Calculated properties

## cubic CdSe (cadmium selenide) (space group No. 225)
HSE06+D3 results
calculated bandgap: 0.34 eV
lab value: CdSe (phase not stated): band gap 1.73 eV (bulk (large) crystals)

## hexagonal Hf4BiTe3 (space group No. 187)
rev-vdW-DF2 results
atomic volume: 23.8 Å³ per atom

## hexagonal LuLiSi (space group No. 189)
DFT-r2SCAN results
formation enthalpy: -0.63 eV atom⁻¹

## tetragonal MnCoF4 (space group No. 123)
r²SCAN+U results
calculated direct band gap: 3.89 eV

## tetragonal PdRhH4 (space group No. 123)
DFT-PBEsol results
resistivity ρ at 300 K: 20.8 μΩ-cm

## CrS (space group P63/mmc)
DFT-r2SCAN results
atomic volume: 16.0 Å³ per atom
lab value: volume 14.81 Å³/atom (diffraction)

## rhombohedral InTi4C3 (space group No. 166)
phonons alone in PBEsol, at 300 K results
electronic mean free path ℓ at room temperature: 13.7 nm

## orthorhombic AlSbSe3 (space group No. 36)
a fit to the RPA's screening (on r²SCAN's bands) results
range-separation parameter of the model dielectric function: 1.16 Å⁻¹

## trigonal PrNaF4 (space group No. 143)
r²SCAN+rVV10 results
atomic volume: 13.2 Å³ per atom

## rhombohedral GaMgF3 (space group No. 160)
DFT-r2SCAN results
ρ: 3.89 g cm⁻³
energy relative to the most stable decomposition products: 191 meV per atom
atomization energy per atom: 4.32 eV atom⁻¹

## monoclinic AuAgNa2F4 (space group No. 10)
DFT-r2SCAN results
magnetic moment: 0.00 μB/atom

## TaH2 (space group Pnma)
DFT-r2SCAN results
ρ: 13.39 g cm⁻³
density of states at the Fermi energy: 0.26 per eV per atom